Computed values

crystal & symmetry & case & functional & remark & result & experiment \\
\hline
monoclinic Cu2Si2O5 & C2 & - & r2SCAN+U+rVV10 & - & theoretical VBM–CBM gap 2.5 eV & - \\
Y2Zr5O13 & R3 & - & DFT-r2SCAN & - & incompressibility 207 GPa & - \\
Pd4InAl & Pmn21 & (120) surface & r2SCAN+rVV10 & - & work function φ 4.7 eV & - \\
SiN2 & Pa-3 & - & r2SCAN+rVV10 & - & magnetic moment 0.0 μB per atom & - \\
RbKSn2 & I41/acd & - & r2SCAN+rVV10 & - & modulus of elasticity in shear 10 GPa; modulus of elasticity in tension 24 GPa & - \\
orthorhombic ordered CoGe0.3Si0.7 & Pmc21 & - & DFT-r2SCAN & - & mean atomic volume 12 A^3/atom & - \\
monoclinic Cr2Mo3O12 (chromium(III) molybdate) & C2/c & - & r2SCAN+U & - & heat of formation -2.1 eV per atom & - \\
La6RuI10 & P-1 & - & r2SCAN+rVV10 & - & density ρ 5.11 g cm⁻³; energy above the lowest-energy combination of other phases 17 meV per atom; energy of cohesion 4.23 eV per atom & - \\
hexagonal Pd5K & P6/mmm & - & DFT-r2SCAN & - & heat of formation 0.1 eV per atom & - \\
monoclinic TaOI2 & C2/m & - & r2SCAN+rVV10 & - & modulus of elasticity in shear 29 GPa; modulus of elasticity in tension 72 GPa & - \\
triclinic Ca12Te4O25 & P1 & - & DFT-r2SCAN & - & density ρ 4.04 g cm⁻³; energy above the lowest-energy combination of other phases 25 meV per atom; energy of cohesion 5.10 eV per atom & - \\
monoclinic Ag3VO4 (silver orthovanadate) & C2/c & - & DFT-r2SCAN & - & heat of formation -1.3 eV per atom & - \\
orthorhombic CrFe3La2Ba4O12F2 & Pmma & - & r2SCAN+U & - & mean atomic volume 14 A^3/atom & - \\
orthorhombic CoWSi & Ama2 & - & DFT-r2SCAN & the magnetic order is undecided & magnetic moment 0.0 μB per atom & - \\
orthorhombic Ir2Ta & Pnma & - & DFT-r2SCAN & - & density ρ 20.47 g cm⁻³; energy of cohesion 8.08 eV per atom; DOS at the Fermi level 0.476 per eV per atom & - \\
B3ON2F & P21 & - & DFT-r2SCAN & - & r2SCAN high-frequency relative permittivity 2.77 & - \\
tetragonal AgGaCl4 (silver tetrachlorogallate) & P-42c & - & r2SCAN+rVV10 & - & density ρ 3.21 g cm⁻³; energy above the lowest-energy combination of other phases 25 meV per atom; energy of cohesion 3.06 eV per atom & - \\
monoclinic SnCu2Cs2O4 & C2/c & - & DFT-r2SCAN & - & modulus of elasticity in shear 6 GPa; modulus of elasticity in tension 16 GPa & - \\
Zr2Si2Te3Se4 & P-1 & - & r2SCAN+rVV10 & - & heat of formation -0.9 eV per atom & - \\
Li2MnHfO4 & P4122 & - & r2SCAN+U & - & magnetic moment 0.0 μB per atom & - \\
triclinic Mn11CrP23N & P1 & - & DFT-r2SCAN & - & incompressibility 123 GPa & - \\
FeNi6Al & P4/mmm & - & DFT-r2SCAN & - & heat of formation -0.3 eV per atom & - \\
orthorhombic Ag2MoO4 (silver orthomolybdate) & Pnnm & - & r2SCAN+rVV10 & - & mean atomic volume 13 A^3/atom & Ag2MoO4 (Fd-3m): volume 14.45 Å³/atom (298 K, diffraction) \\
monoclinic Cu29Se16 & Pm & - & DFT-r2SCAN & - & heat of formation -0.1 eV per atom & - \\
Ti2TcPd5 & Pmmm & (112) surface & DFT-r2SCAN & - & work function φ 4.7 eV & - \\
monoclinic PrCaLiBONTe2 & C2 & - & r2SCAN+rVV10 & - & mean atomic volume 22 A^3/atom & - \\
tetragonal Ta4TiSi2Sb & I4/mcm & - & DFT-r2SCAN & - & magnetic moment 0.0 μB per atom & - \\
Cu6GeMoS8 & F-43m & (100) surface & DFT-r2SCAN & - & IP 5.6 eV & - \\
cubic AlNi2Li & Fm-3m & - & DFT-r2SCAN & - & heat of formation -0.4 eV per atom & - \\
(001) tetragonal AlRh2Mg2 surface & I4/mmm & sites: 2 & RPA, on RPBE's structures & - & RPA adsorption energy of CO -0.13 eV & - \\
ZnTe2 & P-421m & - & DD-RSH-CAM with spin-orbit coupling & - & theoretical VBM–CBM gap 1.4 eV & - \\
Zn2BPN4 & I-4 & - & DFT-r2SCAN & - & modulus of elasticity in shear 153 GPa; modulus of elasticity in tension 381 GPa & - \\